1. CaNd8S9F8 in I4/mmm: r²SCAN density 5.63 g/cm³, energy above competing phases 24 meV/atom
2. zinc metagermanate in C2/m: HSE06 calculated least direct gap 4.60 eV, density 4.01 g/cm³
3. MgSnI4 in P-3m1, (0001) surface: r2SCAN+rVV10 semilocal ionisation energy 5.64 eV, semilocal electron affinity 3.22 eV
4. alpha-zirconium nitride chloride: HSE06 calculated band gap 2.89 eV [measured: ZrNCl (R-3m): band gap 2.5 eV]
5. Ba2Pt2H in Pmmn: r²SCAN formation energy -0.68 eV per atom
6. GaP, doped with 10^18.5 cm⁻³ C, grown at 1000 °C with anion share 0 and 10^−2 bar of hydrogen, annealed at 500 °C: VASP (PBEsol) log10 of the holes per cm³ 18.41, acceptor level 0.0392 eV, supersaturation 0.523 eV
7. PtSi39 in I-4: r²SCAN shear modulus 49 GPa, Young's modulus 125 GPa
8. Ra2Sc2O5 in P4/mmm: r²SCAN net magnetic moment 0.00 μB per atom
9. {Lu12}[Al8](Al6Ga6)O48:Ce: PBEsol lattice constant of the host 11.908 Å
10. Tl2TeCl6 in Fm-3m: r2SCAN+rVV10 mean electron effective mass 0.54 electron masses
11. PbLaCuS3 in Pnma: r2SCAN+rVV10 formation energy -1.36 eV per atom
12. LaCuBiSb in P4/nmm: r²SCAN calculated band gap 0.00 eV
13. PaOS in P4/nmm: PBE net magnetic moment 0.23 μB per atom
14. LaYO2Br2 in P4mm: r2SCAN+rVV10 hole self-trapping energy 0.30 eV, depth of the self-trapped hole's level 1.27 eV
15. Ni3Bi2Sb2 in P-3m1: r²SCAN net magnetic moment 0.00 μB per atom
16. corundum-type Mg4Ta2O9: DD-r2SCANH with spin-orbit coupling excess of the least direct gap over the band gap by DD-r2SCANH 0.00 eV
17. Cs2CuHSe2 in C2/m: HSE06 calculated band gap 2.61 eV
18. ScCu4Al6Si2H in Imm2: r²SCAN density 4.52 g/cm³, cohesive energy 3.88 eV/atom, states at Fermi level 0.349 per eV per atom
19. U2W3Si4 in P21/c: r²SCAN density 12.55 g/cm³, energy above competing phases -43 meV/atom, cohesive energy 6.29 eV/atom, states at Fermi level 0.67 per eV per atom
20. Ba2Ni2Ga3Ge in Cm: r²SCAN net magnetic moment 0.00 μB per atom
21. Ca2TeSe in P4/mmm: r2SCAN+rVV10 density 4.11 g/cm³, cohesive energy 4.51 eV/atom
22. TaTeSe4 in Cmc21: optB86b-vdW volume 25.1 Å³ per atom
23. Hf2Te in C2/m: r2SCAN+rVV10 density 11.65 g/cm³, energy above competing phases 110 meV/atom, cohesive energy 5.77 eV/atom, states at Fermi level 0.57 per eV per atom
24. YCoGa in Pnma, (101) surface: RPBE adsorption energy of H by RPBE -0.80 eV, adsorption energy of N by RPBE -0.91 eV, adsorption energy of H less that of N by RPBE 0.11 eV
25. LiAlGeO4 in Imma: r²SCAN net magnetic moment 0.00 μB per atom
26. Lu3InTe5 in Pm: r2SCAN+rVV10 density 7.28 g/cm³, cohesive energy 4.51 eV/atom
27. LaAuTe in Pnma: r²SCAN calculated band gap 0.33 eV
28. 10^20.1 cm⁻³ Al-doped 4H-SiC from growth at 2200 °C and anion share 1: our DFT code (r2SCAN) log10 of the holes per cm³ 19.57, acceptor level 0.160 eV, supersaturation -0.588 eV
29. Tc2Al2GeSi in P4mm: r²SCAN formation energy -0.56 eV per atom
30. defect chalcopyrite cadmium thiogallate: G₀W₀@r2SCAN least direct gap by G0W0 from r2SCAN 3.78 eV, excess of the least direct gap over the band gap by G0W0 from r2SCAN 0.00 eV [measured: smallest direct gap 3.25 eV (thiogallate, 300 K, forbidden transition, optical)]
31. LiBa2TcO6 in Fm-3m, (1 1 1) facet, against: water: HSE06, with the vacuum from r2SCAN+rVV10 ionisation energy by HSE06 5.44 eV, electron affinity by HSE06 3.15 eV
32. ReTeSe in F-43m: r2SCAN+rVV10 formation energy -0.31 eV per atom